EAM (force field) gives TiPt₉Cu₂ in P4/mmm a V/N of 14 A^3/atom.
HSE12 predicts that AgCu₂In₅ in Cm ((001) plane strained biaxially by -2.4%) has a V/N of 20 A^3/atom.
PET-OMAD-S+D3(BJ) (machine-learned potential) gives SnHg₃S₄ in P4̄3m ((001) plane strained biaxially by +1%) a V/N of 26 A^3/atom.
r2SCAN gives Cu₂SnO₄ in C2/m a V/N of 12 A^3/atom.
rev-vdW-DF2 gives ordered NiSe₁.₅S₀.₅ in C2/m a V/N of 17 A^3/atom.
Experiment gives YSe (Fm-3m) a volume of 23.76 Å³/atom (diffraction). HSE06 gives rock-salt YSe a V/N of 24 A^3/atom.
PBEsol predicts that Li3AgI4 in Pmm2 has a V/N of 32 A^3/atom.
CHGNet 0.3.0 (machine-learned potential) gives ordered Co₃Al₀.₅Ga₀.₅ in P4/mmm (remark: doubtful: it relaxed to a cell whose proportions differ from the given one's by over 8%) a V/N of 11 A^3/atom.
SevenNet-0 (machine-learned potential) gives Pb₂IrO₄ in P4/mmm a V/N of 17 A^3/atom.
In experiments on MgY (Pm-3m), the volume is 27.65 Å³/atom (diffraction). BLYP gives CsCl-type MgY a V/N of 28 A^3/atom.
optB88-vdW gives Sr₂IrGe in R3m a V/N of 33 A^3/atom.
In experiments on unstrained C6H6 (P21/c), the volume is 9.30 Å³/atom (298 K, diffraction). r2SCAN+D3(BJ)-ATM gives monoclinic benzene (C6H6) in P21/c (+1.5% biaxial strain in the (001) plane) a V/N of 9 A^3/atom.
In the lab, NaAlSe2 (C2/c) shows a volume of 24.88 Å³/atom (diffraction). PBEsol predicts that NaAlSe₂ in I4̄2d has a V/N of 26 A^3/atom.
In experiments on La2Zr2O7 (Fd-3m), the volume is 14.26 Å³/atom (diffraction). HSE06 gives La₂Zr₂O₇ in C2/m a V/N of 18 A^3/atom.
MACE-MPA-0 (machine-learned potential) gives NiGe₂ in Cmce ((010) plane strained biaxially by +2%) a V/N of 16 A^3/atom.
r2SCAN predicts that LaY3Co2In2 in Cm has a V/N of 25 A^3/atom.